Computed values

* Ru3Te5 (Cmc21): r²SCAN+rVV10 computed energy gap 0.00 eV
* manganese dioxide (P-31m): DFT-HSE06 computed energy gap 2.10 eV [experimental value: MnO2 (β): band gap 0.26 eV (thermal gap from intrinsic conduction, intrinsic conductivity vs temperature)]
* Ba2MnAlN3 (P-1): DFT-r2SCAN computed energy gap 0.81 eV
* GaSn3S7 (R-3): r²SCAN+rVV10 computed energy gap 0.48 eV
* ilmenite-type silver bismuthate: DFT-HSE06 computed energy gap 0.00 eV [experimental value: optical gap 0.87 eV (diffuse reflectance)]
* Ni2Pd5Te (C2/m): DFT-r2SCAN computed energy gap 0.00 eV
* CuGaAs2Se2 (Cm): DFT-HSE06 computed energy gap 0.97 eV
* TiPtGa (P63/mmc): DFT-r2SCAN computed energy gap 0.00 eV
* Au2RuTe3 (Pca21): r²SCAN+rVV10 computed energy gap 0.00 eV
* Au2SbSe3 (P1): r²SCAN+rVV10 computed energy gap 0.00 eV
* Mn2Sc2Se5 (C2/m): r²SCAN+rVV10 computed energy gap 0.83 eV
* K2CrMnH7 (Pca21): DFT-r2SCAN computed energy gap 1.25 eV
* AgSnTe2 (R-3m): r²SCAN+rVV10 computed energy gap 0.00 eV
* Al6Ta2WO9 (P321): DFT-r2SCAN computed energy gap 0.00 eV
* Cs5Se2I (I4/mcm): DFT-HSE06 computed energy gap 2.33 eV
* RuO2F (C2/c): DFT-HSE06 computed energy gap 0.87 eV
* Ba2CrNb4O9 (Pmmm): DFT-r2SCAN computed energy gap 0.00 eV
* orthorhombic molybdenum(VI) oxide: r²SCAN+rVV10 computed energy gap 2.32 eV [experimental value: band gap 2.8 eV (powder, diffuse reflectance)]
* AlIr(OH)6 (P21): DFT-r2SCAN computed energy gap 3.18 eV
* Mg2SnMoSe6 (P-1): r²SCAN+rVV10 computed energy gap 0.00 eV
* LaMoGa (P4/nmm): DFT-r2SCAN computed energy gap 0.00 eV
* ZrTi2Fe (Cmcm): DFT-r2SCAN computed energy gap 0.00 eV
* SrMnWO6 (Pmmm): r²SCAN+U computed energy gap 1.22 eV
* Th5Ir2H8O6 (I4/mmm): DFT-HSE06 computed energy gap 0.00 eV